First-principles data

At the BEEF-vdW level, ordered MgSe0.8Te0.2 in R3m, rhombohedral shows an enthalpy of formation of -1.19 eV/atom.
According to DFT (PBEsol), Ti4As4Te3Se in C2, monoclinic (remark: doubtful: it relaxed to a cell whose proportions differ from the given one's by over 8%) has an enthalpy of formation of -0.80 eV/atom.
At the r2SCAN meta-GGA level, La2CuAsS5 in Ima2 (remark: doubtful) shows an effective mass of electrons of 0.72 m_0.
According to r2SCAN meta-GGA, GaAl2InPAs3 in Pm, monoclinic has a volume per atom of 23.5 Å^3/atom.
According to r²SCAN+D3(BJ), CuSnS3 in R-3, rhombohedral has a volume per atom of 20.7 Å^3/atom.
At the r²SCAN+D3(BJ) level, ordered Si0.75Ge0.25Cl2 in Pm, monoclinic shows a volume per atom of 28.0 Å^3/atom.
According to rev-vdW-DF2, Sn2Ge4SeTe5 in P3m1, trigonal has a computed minimum direct band gap of 0.671 eV.
At the r2SCAN meta-GGA level, ordered Ge0.25Si0.75 in P-4m2, tetragonal (pressure: 0.5 GPa) shows a lattice parameter a of 3.877 angstrom, a c of 5.476 angstrom, a density of 3.165 g/cc, an average nearest-neighbor distance of 2.365 angstrom, a shortest Ge–neighbor distance in the first coordination shell of 2.389 angstrom and a longest Ge–X distance (X = first-shell neighbor) of 2.389 angstrom.
At the AM05 level, MoSe2 in Pa-3 shows a density of states within about 0.4 eV of the Fermi energy of 0.705 states/eV per atom, a spin polarisation near the Fermi level of -8.10 % and a highest spin magnetic moment among all atomic sites of 1.560 μB.
According to DFT-LDA, ordered GaAs0.75P0.25 in Amm2, orthorhombic has a volume per atom of 22.9 Å^3/atom.
At the DFT (PBEsol) level, MgSnN2 in I-42d shows a hole effective mass (harmonic mean over directions) of 0.350 m_0, an arithmetic mean of the Voigt and Reuss shear moduli of 59.15 GPa, an aggregate Young's modulus Y (VRH) of 153.8 GPa, a C11 of 166.4 GPa and a C12 of 103.0 GPa.
In the lab, CaO (Fm-3m) shows a highest zone-centre phonon of 295 cm⁻¹ (infrared dielectric response). According to r2SCAN meta-GGA, CaO in Cmcm (remark: without LO-TO splitting) has a highest phonon wavenumber at q = 0 (without LO–TO splitting) of 495 1/cm.